| formula | space group | case | measured | theory | mean atomic volume [Å^3/atom] |
|---|---|---|---|---|---|
| Rh2Si3Bi | P21/m | - | - | DFT-r2SCAN | 18.1 |
| lanthanum zirconium oxide (La2Zr2O7) | Fd-3m | - | volume 14.26 Å³/atom (diffraction) | DFT-r2SCAN | 14.4 |
| strontium tin tantalum oxide (SrSnTa2O8) | C2/c | ISPIN = 1 | - | r2SCAN+rVV10 | 12.6 |
| Ta2Co3Ni intermetallic | R-3m | - | - | DFT-r2SCAN | 12.8 |
| CuGe2Sb3 | Imm2 | ISPIN = 1 | - | r2SCAN+rVV10 | 27.4 |
| zirconium niobium molybdenum sulfide (ZrNbMoS5) | C2/c | - | - | r2SCAN+rVV10 | 19.2 |
| palladium gold gallium oxide (Pd2AuGaO5) | C2/m | - | - | DFT-r2SCAN | 11.7 |
| AuGaGeO5 | P-1 | - | - | DFT-r2SCAN | 11.9 |
| titanium ruthenium oxide (Ti2RuO) | P-6m2 | - | - | DFT-r2SCAN | 12.3 |
| Li4NbV2Mo5N12 | P-6 | - | - | DFT-r2SCAN | 9.4 |
| La2MnIrN4 | P21/m | - | - | DFT-r2SCAN | 15.0 |
| rhombohedral ZrPbO3 | R3c | - | ZrPbO3 (Pbam): volume 14.25 Å³/atom (300 K, diffraction) | DFT-r2SCAN | 14.6 |